Simulation summary

Q: What does HSE06@PBE give for rhombohedral Sn$_{3}$HfO$_{8}$ in No. 148?
A: The theoretical band gap is 3.32 eV.

Task: estimate the PBE+D3(BJ) result for trigonal MgCd$_{2}$Zn$_{3}$O$_{6}$ in No. 156 ((0001)-plane biaxial strain: -1%).
Answer: theoretical band gap 0.25 eV

Q: What does r2SCAN meta-GGA give for tetragonal MoCSi in No. 107?
A: The volume is 12.5 Å³ per atom.

Task: estimate the DFT (PBE) result for ZrN in P63/mmc (-1.5% biaxial strain in the (0001) plane).
Answer: volume 11.8 Å³ per atom
When unstrained ZrN (Fm-3m) is measured, the volume is 11.99 Å³/atom (diffraction).

Task: estimate the DFT-LDA result for In2GaAl2N5 in R3m.
Answer: theoretical band gap 0.87 eV

Task: estimate the PET-MAD-S 1.6+D3(BJ) (machine-learned potential) result for Mg4SSeTe2 in Amm2.
Answer: formation energy -1.29 eV per atom

Q: What does DFT (PBEsol) give for orthorhombic HfZrTiO$_{6}$ in No. 44?
A: The formation energy is -3.33 eV per atom.

Q: What does DFT (PBE) give for CsTlTiBr6 in P3m1 (remark: without LO-TO splitting)?
A: The highest zone-center phonon is 246 cm⁻¹.

Q: What does MEAM (force field) give for trigonal CoCu in No. 156 ((0001) biaxial strain, ε$_{∥}$ = +1%, ε$_{⊥}$ = 0)?
A: The energy relative to the unstrained cell is 3.007 meV/atom and the mean in-plane stress, positive in tension is 4.051 GPa.

Task: estimate the PBE+D3(BJ) result for rhombohedral Cd$_{2}$I$_{3}$Cl in No. 166 ((0001) biaxial strain, ε$_{∥}$ = +1.6%, ε$_{⊥}$ = 0).
Answer: lowest optical phonon at the zone centre (negative if imaginary) 34.83 cm⁻¹, mean electronic relative permittivity 4.648 and long-wavelength refractive index (mean over directions) 2.156

Task: estimate the DFT (PBE) result for YAuO2 in P63/mmc (+3% biaxial strain in the (0001) plane, other dimensions held) (remark: without LO-TO splitting).
Answer: highest zone-center phonon 621 cm⁻¹

Task: estimate the PBE0@PBE result for Ga2AlN3 in Cm (+0.75% biaxial strain in the (001) plane).
Answer: theoretical band gap 4.27 eV
Experimentally, Ga2AlN3 (alloy, P63mc) has a band gap of 4.09 eV (film, photoluminescence peak).